Computed values

When B<sub>3</sub>AlN<sub>3</sub>Sb (space group Pm, No. 6) is calculated with PET-MAD-S 1.6 (machine-learned potential), the average volume per atom is 12 Å³ per atom.

We ran DFT-HSE06 on Zr<sub>4</sub>IrRhCo<sub>2</sub> (space group Amm2, No. 38) (remark: doubtful: it includes the strain energy of another functional's geometry) and found that its enthalpy of formation is -0.5 eV/atom.

When WAlS4 (space group C2/m) is calculated with DFT-r2SCAN, the calculated density is 4.945 g/cm3, the average nearest-neighbor distance is 2.316 angstrom, the a-axis lattice constant is 11.11 angstrom, the b lattice parameter is 6.769 angstrom, the c is 6.104 angstrom and the β (conventional cell) is 97.32 degrees.

We ran rev-vdW-DF2 on CoAsO<sub>4</sub> (space group C2/m, No. 12) (remark: without LO-TO splitting) and found that its highest phonon wavenumber at q = 0 (without LO–TO splitting) is 650 cm⁻¹.

When YInPb<sub>2</sub>O<sub>7</sub> (space group Imma, No. 74) is calculated with HSEsol, the calculated E<sub>g</sub> (direct) is 1.393 eV.

When Pb4SnS4Te (space group I4mm) is calculated with DFT-r2SCAN, the calculated VBM–CBM gap is 0.7 eV.

When ordered BiSbS<sub>0.5</sub>Te<sub>2.5</sub> (space group P2/m, No. 10) is calculated with PET-MAD-S 1.6+D3(BJ) (machine-learned potential), the lowest Γ-point phonon frequency excluding acoustic modes (imaginary reported as negative) is -26.76 cm⁻¹.

When MnNiGe<sub>4</sub> (space group P4/mmm, No. 123) is calculated with WC, the calculated VBM–CBM gap is 0.0 eV.

As measured, NbO2 (I41/a) has a volume of 11.71 Å³/atom (diffraction). When alpha-NbO2 (space group I41/a) is calculated with mBEEF, the average volume per atom is 12 Å³ per atom.

When Mg<sub>4</sub>TaNbO<sub>9</sub> (space group P3c1, No. 158) is calculated with PET-OMat-S (machine-learned potential), the average volume per atom is 11 Å³ per atom.

When ordered CaSrSi<sub>0.5</sub>Ge<sub>0.5</sub> (space group P-4m2, No. 115) (pressurized to 3 GPa) is calculated with DFT-HSE06, the calculated E<sub>g</sub> (direct) is 0.765 eV.

When Zr<sub>4</sub>NiPt<sub>3</sub>Ge<sub>4</sub> (space group Pm, No. 6) is calculated with PET-OMat-S (machine-learned potential), the K<sub>0</sub> is 160 GPa.

We ran MACE-MPA-0 (machine-learned potential) on Ag<sub>2</sub>InO<sub>4</sub> (space group I4<sub>1</sub>/a, No. 88) and found that its average volume per atom is 12 Å³ per atom.

We ran SevenNet-0 (machine-learned potential) on V<sub>3</sub>IrGaTe<sub>8</sub> (space group R3m, No. 160) and found that its Hill shear modulus is 12.84 GPa, its Young's modulus (Voigt–Reuss–Hill average) is 35.05 GPa, its elastic stiffness coefficient c<sub>11</sub> is 57.44 GPa, its elastic stiffness coefficient c<sub>12</sub> is 31.54 GPa, its elastic stiffness coefficient c<sub>13</sub> is 37.66 GPa and its elastic stiffness coefficient c<sub>33</sub> is 64.71 GPa.

We ran TASK on C<sub>8</sub>H<sub>8</sub>N<sub>2</sub>S<sub>2</sub> (space group C2/c, No. 15) (pressurized to 3 GPa) (remark: doubtful) and found that its hole effective mass (harmonic mean over directions) is 1.772 m_e.

We ran DFT-PBEsol on Co<sub>3</sub>Pt (space group I4/mmm, No. 139) (-4.5% [001] uniaxial strain) and found that its a-axis lattice constant is 3.671 angstrom, its c is 13.75 angstrom, its calculated density is 13.33 g/cm3, its average nearest-neighbor distance is 2.514 angstrom, its minimum first-shell coordination distance d<sub>min</sub> of Co is 2.513 angstrom and its longest Co bond length in the first coordination shell is 2.596 angstrom.

When MnCo<sub>7</sub> (space group P4/mmm, No. 123) is calculated with DFT-r2SCAN, the enthalpy of formation is 0.0 eV/atom.

When PtCuAl (space group Imma, No. 74) (pressurized to 2.5 GPa) is calculated with EAM (force field) (remark: doubtful: it relaxed to a cell whose proportions differ from the given one's by over 8%), the average volume per atom is 13 Å³ per atom.

We ran DFT-r2SCAN on BaSr2Ca3 (space group P4/mmm) (-1% biaxial strain in the (100) plane) and found that its electronic density of states near the Fermi level (within about 0.2 eV) is 1.392 states/eV per atom, its energy relative to the unstrained structure is -0.233 meV per atom and its average in-plane normal stress (+ tensile, − compressive) is -0.002 GPa.

When RbKSe<sub>5</sub> (space group Cm, No. 8) is calculated with vdW-DF-C09, the effective mass of electrons is 0.27 m_e.

When unstrained In3S4 (Fd-3m) is measured, the volume is 22.02 Å³/atom (diffraction). When In<sub>3</sub>S<sub>4</sub> (space group Fd-3m, No. 227) (-1% (001) biaxial strain) is calculated with DFT-PBEsol, the average volume per atom is 24 Å³ per atom.

We ran DFT-HSE06 on Zr2NiRu (space group Pmc21) and found that its electronic density of states near the Fermi level (within about 0.2 eV) is 0.307 states/eV per atom.

We ran LAK on TiWS<sub>3</sub>Se (space group P3m1, No. 156) (remark: doubtful: it includes the strain energy of another functional's geometry) and found that its enthalpy of formation is -1.0 eV/atom.

When ordered Hg<sub>0.5</sub>Zn<sub>0.5</sub>S (space group R3m, No. 160) is calculated with PBEsol+D3(BJ), the enthalpy of formation is -0.5 eV/atom.